Crystal & Symmetry & Case & Functional & Remark & Theoretical smallest direct gap [eV] & measured \\
\hline
GeZr$_3$O$_8$ & I$\bar{4}$2m & - & r2SCANh & - & 5.675 & - \\
Bi$_3$S$_3$O$_2$ & I4/mmm & (001) in-plane biaxial strain of +1.6% & DSH & - & 0.794 & - \\
MgZnO2 & P63mc & - & HSE & - & 3.425 & MgZnO2 (alloy, P63mc): band gap 4.5 eV (film) \\
Ge4SSeTe2 & R3m, No. 160 & at 3 GPa & GGA-PBEsol & - & 0.190 & - \\
CsCaP & P4/nmm & (001) in-plane biaxial strain of -0.5% & SCAN0 & - & 3.461 & - \\
ZrTiO$_4$ & C2 & (001) in-plane biaxial strain of +3% & r²SCAN & - & 3.722 & unstrained ZrTiO4 (alloy, Pbcn): band gap 3.65 eV (diffuse reflectance at room temperature) \\
Ag4SiGeSe6 & Cm & - & PBE0 & - & 1.028 & - \\
Mg$_2$Nb$_2$IBr$_7$ & Cm & - & HSE06+D3(BJ) & doubtful & 0.504 & - \\